Computed values

At the Stillinger-Weber (force field) level, Cd3ZnS2Te2 [Pmm2] (remark: without LO-TO splitting) shows a top optical phonon of 409 cm⁻¹.
At the r²SCAN level, InGaSb2 [Pmn21] (remark: without LO-TO splitting) shows a top optical phonon of 209 cm⁻¹.
At the GGA-PBEsol level, Mg2BeSe3 [Cc] (lattice fixed to that of Mg2BeS3) (remark: without LO-TO splitting) shows a top optical phonon of 594 cm⁻¹.
According to HSE, HgSb2 [I4122] (remark: without LO-TO splitting) has a top optical phonon of 180 cm⁻¹.
According to HSEsol, L12 Mn3Ge [Pm-3m] (+2% (001) biaxial strain, out-of-plane dimension fixed) (remark: doubtful; without LO-TO splitting) has a top optical phonon of 223 cm⁻¹.
According to PET-MAD-S 1.6+D3(BJ) (machine-learned potential), beta-copper(I) iodide [P-3m1] (remark: without LO-TO splitting) has a top optical phonon of 171 cm⁻¹. In the lab, CuI (F-43m) shows a highest zone-centre phonon of 133 cm⁻¹ (single crystal, 80 K, Raman).
At the r²SCAN level, MnZnSe2 [R-3m] (remark: not the ground state; without LO-TO splitting) shows a top optical phonon of 203 cm⁻¹.
At the GGA-PBEsol level, CaRhNiPb2 [I-4m2] (remark: without LO-TO splitting) shows a top optical phonon of 194 cm⁻¹.
At the SevenNet-0 (machine-learned potential) level, Ni3In2Ge [P6/mmm] (lattice fixed to that of Ni3In2Sn) (remark: without LO-TO splitting) shows a top optical phonon of 236 cm⁻¹.
According to GGA-PBEsol, SrLaAg2Ga2 [P-3m1] (remark: without LO-TO splitting) has a top optical phonon of 161 cm⁻¹.
According to GGA-PBEsol, NaGdSe2 [R-3m] ((0001) in-plane biaxial strain of -0.8%) (remark: without LO-TO splitting) has a top optical phonon of 184 cm⁻¹.
According to r²SCAN, MnRh2Sb [Fm-3m] (lattice fixed to that of MnCo2Sb) (remark: without LO-TO splitting) has a top optical phonon of 280 cm⁻¹.
According to PET-OMat-S (machine-learned potential), MgCu2SnTe4 [I-42m] (remark: without LO-TO splitting) has a top optical phonon of 256 cm⁻¹.
At the HSE06+D3 level, InCl2Br [C2/m] (strained +4.5% in shear between [010] and [001]) (remark: without LO-TO splitting) shows a top optical phonon of 280 cm⁻¹.
At the GGA-PBEsol level, SnSe2O6 [P21/c] (+1.2% biaxial strain in the (100) plane) (remark: without LO-TO splitting) shows a top optical phonon of 846 cm⁻¹.
According to GGA-PBEsol, Ca5B3O9F [Cm] (-0.75% [010] uniaxial strain) (remark: without LO-TO splitting) has a top optical phonon of 1329 cm⁻¹.